Calculated properties

Compound & Space group & System & Functional & Remark & Result & experiment \\
\hline
Ru & Pm-3n & - & WC & - & density of electronic states g(E) within roughly 0.2 eV on either side of the Fermi level 1.361 states/eV per atom & - \\
PtMn & Pmma & - & GGA-PBEsol & - & average volume per atom 13.8 Å^3/atom & PtMn (P4/mmm): volume = 13.79 Å³/atom (diffraction) \\
TlSiS3 & P-31m & - & DFT-LDA & without LO-TO splitting & top zone-centre optical mode 530 cm^-1 & - \\
CuCo2Hf & P4/mmm & - & r2SCAN+SOC & - & density of electronic states g(E) within roughly 0.2 eV on either side of the Fermi level 0.424 states/eV per atom; maximum atom-resolved spin moment 0.705 μB; maximum on-site orbital magnetic moment (absolute value) 0.030 μB & - \\
AlLa3S & Pm-3m & - & MACE-MPA-0 (machine-learned potential) & - & bulk modulus K 51 GPa & - \\
RhWTaTi & F-43m & - & r2SCAN meta-GGA & doubtful & density of electronic states g(E) within roughly 0.2 eV on either side of the Fermi level 0.301 states/eV per atom & - \\
InAu2Mg4 & R-3m & - & optB86b-vdW & - & density of electronic states g(E) within roughly 0.2 eV on either side of the Fermi level 0.348 states/eV per atom & - \\
ErCsS2 & R-3m & +1.2% isotropic strain within the (0001) plane & GGA-PBEsol & - & maximum atom-resolved spin moment 2.775 μB; elastic strain energy 1.962 meV per atom; half-trace of the in-plane stress tensor (compression negative) 0.936 GPa & - \\
Li2GeSe3 & Imm2 & - & B3LYP & - & calculated E_g^dir 1.891 eV & - \\
BiNbO4 & I41/a & - & GGA-PBEsol & - & lowest zone-center optical phonon frequency (negative if imaginary) 70.85 cm^-1; average high-frequency dielectric constant 6.468; n_∞ (orientational average) 2.543; extraordinary minus ordinary refractive index -0.142 & - \\
MgTeSe4 & P2/c & - & vdW-DF2 & - & average volume per atom 30.3 Å^3/atom & - \\
MnP-type NiSi & Pnma & -1% uniaxial strain along [100] & GFN1-xTB (tight binding) & doubtful: it relaxed to a cell whose proportions differ from the given one's by over 8% & average volume per atom 13.9 Å^3/atom & unstrained NiSi (Pnma): volume = 12.10 Å³/atom (diffraction) \\
Zn4Cs4AsP3 & Imm2 & - & HSE06 hybrid DFT & - & calculated VBM–CBM gap 1.11 eV & - \\
TeSe2 & C2 & 2 GPa & r2SCAN+rVV10 & - & calculated VBM–CBM gap 0.45 eV & - \\
HfPSe & Immm & - & r2SCAN meta-GGA & - & density of electronic states g(E) within roughly 0.2 eV on either side of the Fermi level 0.173 states/eV per atom & - \\
SnAu3Sr2 & R-3m & - & GGA-PBEsol & - & bulk modulus K 71 GPa & - \\
Al5As4Sb & I-4 & -0.8% uniaxial strain along [001] & GGA-PBEsol & - & calculated E_g^dir 1.679 eV & - \\
AlInB2Sb4 & Pmm2 & - & AM05 & - & average volume per atom 24.8 Å^3/atom & - \\
VNiPt2 & P4/mmm & - & MS0 & doubtful: it includes the strain energy of another functional's geometry & formation energy from the elements -0.54 eV/atom & - \\
Al2RhNi & P3m1 & lattice fixed to that of NiCuAl2 & r2SCAN meta-GGA & - & phonon-limited in-plane resistivity ρ_ab at 300 K 10.27 uOhm cm; phonon-limited electrical resistivity ρ_c at 300 K 22.59 uOhm cm; e-ph coupling constant 0.309; mean free path of electrons at 300 K 8.142 nm & - \\
MgCd2STe2 & P3m1 & - & MS-PBEl & - & average volume per atom 31.9 Å^3/atom & - \\
PbSn2Si & C2 & - & GGA-PBEsol & - & crystallographic density D_x 6.149 g/cc; average nearest-neighbor distance ⟨d_NN⟩ 2.579 Å; lattice constant a 8.902 Å; lattice parameter b 9.015 Å; lattice constant c 7.744 Å; β (conventional cell) 124.8 ° & - \\
AlNi4Ru2Ge5 & I4/mmm & - & GGA-PBEsol & - & average volume per atom 12.7 Å^3/atom & - \\
PdNaCsH2 & I4mm & +1.5% biaxial (001) strain at constant perpendicular cell length & LMBJ & - & calculated E_g^dir 1.625 eV & - \\
Ga5In3P8 & P3m1 & - & r2SCAN+D3(BJ) & - & m_h* (harmonic average over directions) 0.319 m₀ & - \\
double antiperovskite Na6OSI2 & - & - & r2SCAN meta-GGA & - & m_h* (harmonic average over directions) 1.250 m₀ & - \\
AgKF2 & R-3m & - & r2SCAN+D4+SOC & - & average volume per atom 20.6 Å^3/atom & - \\
AlLiO2 & I-42d & - & MS2 & - & average volume per atom 10.0 Å^3/atom & AlLiO2 (P41212): volume = 10.43 Å³/atom (345 K, diffraction) \\
Ba2Zn4Bi3P & C222 & - & MACE-MPA-0 (machine-learned potential) & doubtful: it relaxed to a cell whose proportions differ from the given one's by over 8% & bulk modulus K 45 GPa & - \\
CaLiP & P-62m & - & TASK & - & m_h* (harmonic average over directions) 0.425 m₀ & - \\
HfSTe & C2/m & - & rVV10 & - & formation energy from the elements -1.19 eV/atom & - \\
Cu3Ge & I4/mmm & - & GGA-PBEsol & - & average volume per atom 12.2 Å^3/atom & - \\